First-principles data

Compound & Symmetry & System & Method & Remark & Theoretical smallest direct gap [eV] & observed \\
\hline
TiSnS$_{4}$ & - & 2D form, biaxial in-plane strain ε = +2% & SCAN & - & 0.959 & - \\
InNbO$_{4}$ (indium niobate) & P$\bar{4}$m2 & at a pressure of 6 GPa & GW (G0W0 from PBE) & - & 3.469 & - \\
Sn$_{2}$SiGeO$_{8}$ & Pmmm & -1% isotropic strain within the (001) plane & r2SCAN+rVV10 & - & 1.900 & - \\
wurtzite magnesium selenide & P6$_{3}$mc & - & WC & - & 2.502 & MgSe (zincblende, F-43m): band gap = 4.0 eV \\
In3GaP4 & P-43m & on the lattice of In3GaAs4 & HSEsol & - & 0.574 & In0.75Ga0.25P (P63mc): band gap = 1.6 eV (nanostructure, 10 K, photoluminescence assigned to band-to-band emission) \\
Ga$_{2}$AlAs$_{3}$ & Imm2 & ε_[010] = +2%, uniaxial & B3LYP & - & 1.868 & - \\
Cd2HgS2Se & P3m1 & - & DFT-LDA & doubtful: the gap is so narrow that the bands may be crossed or inverted & 0.055 & - \\
Al5P4As & Imm2 & -2% uniaxial strain along [100] & WC & - & 1.174 & - \\